Computed values

r2SCAN run on YTaS₄ (space group C2/c) finished: enthalpy of formation = -1.58 eV atom⁻¹
PBEsol run on W₂Ta (space group Fmmm), with the lattice vectors of W₂Mo finished: D(E) averaged from about 0.2 eV below to about 0.2 eV above EF = 0.418 states/eV per atom, avg. Fermi velocity vF = 8.366 10⁵ m/s
revPBE run on Sr₃MgPtO₆ (space group R3̄c), uniaxially strained by -0.8% along [11̄00] finished: theoretical minimum direct band gap = 2.871 eV
HSE06 run on rhombohedral lanthanum aluminium oxide finished: theoretical VBM–CBM gap = 5.55 eV; vs experimental value: band gap = 5.6 eV (single crystal, optical measurement)
r2SCAN run on GeSi7 (space group Pmm2) finished: theoretical VBM–CBM gap = 0.71 eV
r2SCAN+rVV10 run on Al₂InGaSe₆ (space group R3) finished: effective mass of electrons = 0.07 m_0
PBE run on TiTaCo₆ (space group P4/mmm) finished: D(E) averaged from about 0.2 eV below to about 0.2 eV above EF = 1.129 states/eV per atom, spin polarization ratio near the Fermi energy = -59.42 %, largest local spin magnetic moment μ_spin = 1.064 Bohr magnetons
PBEsol+D3 run on Al₆As₅Sb (space group P3m1), +1% (0001) biaxial strain, out-of-plane dimension fixed finished: theoretical VBM–CBM gap = 0.51 eV
LDA run on Li₂AuAgSn₂ (space group P6̄m2) finished: enthalpy of formation = -0.39 eV atom⁻¹
EAM (force field) run on TaW₂Mo (space group P2/m), uniaxially strained by +2% along [010] finished: mean atomic volume = 16.4 Å³/atom
PET-OMat-S (machine-learned potential) run on GeSiC (space group Imm2), +2% (001) biaxial strain, out-of-plane dimension fixed finished: energy difference ΔE with respect to the unstrained lattice = 9.252 meV atom⁻¹, mean biaxial stress (tension positive) = 4.994 GPa
PBE+U run on Cd2CrO4 (space group Pbam) finished: theoretical lowest unoccupied minus highest occupied band energy on the Brillouin-zone sampling grid (can exceed the band gap, 0 if smaller than 0.1 eV) = 0.60 eV
PBE run on rocksalt muriate of potash finished: unit-cell parameter a = 6.379 Å, mass density = 1.907 g/cm^3, mean nearest-neighbour distance = 3.190 Å; vs experimental value: a = 6.28 Å (298 K, x-ray diffraction), density = 1.98 g/cm³ (specific gravity)
PBEsol run on Pb₂SnCd₂S₅ (space group R3m) finished: mean atomic volume = 22.8 Å³/atom
PBE run on Tm4CrSi (space group P4/mcc) finished: enthalpy of formation = -0.12 eV atom⁻¹
PBE run on ZrTi₃Co₄ (space group P4/mmm) finished: net spin moment = 0.44 μ_B/atom
PBE+U run on Na2La2V3O10 (space group I4/mmm) finished: unit-cell parameter a = 3.921 Å, unit-cell edge length c = 27.56 Å
MACE-MPA-0 (machine-learned potential) run on InGa5P3As3 (space group Pm) (remark: without LO-TO splitting) finished: highest Γ-point phonon frequency = 348 1/cm
HSE06 run on Hg4Zn4S7Se (space group P3m1) finished: theoretical minimum direct band gap = 1.048 eV
WC run on vacancy-ordered double perovskite Cs2PtCl6 (space group Fm-3m), +1.5% biaxial strain in the (001) plane, other dimensions held finished: effective mass of electrons = 0.91 m_0
MACE-MPA-0 (machine-learned potential) run on InAgSi₂O₆ (space group I4̄2m) finished: frequency of the lowest Γ-point optical mode (negative values denote imaginary frequencies) = -180.2 1/cm
PBE+D3(BJ) run on AgO₄I (space group I4̄2m), under biaxial strain of +1% in the (001) plane finished: frequency of the lowest Γ-point optical mode (negative values denote imaginary frequencies) = 78.88 1/cm
mBJ run on lutetium orthoniobate (space group Cmmm) (remark: doubtful) finished: directional harmonic mean hole mass ⟨1/mh*⟩⁻¹ = 1.957 m_0
PBE run on ZrSnSe₄, atomically thin sheet finished: unit-cell parameter a = 3.793 Å, b-axis length = 6.776 Å, mean nearest-neighbour distance = 2.714 Å, thickness t measured between outermost atomic centres = 3.201 Å, shortest center-to-vertex distance in the Sn coordination polyhedron = 2.725 Å, largest Sn–ligand distance in the first coordination shell = 2.815 Å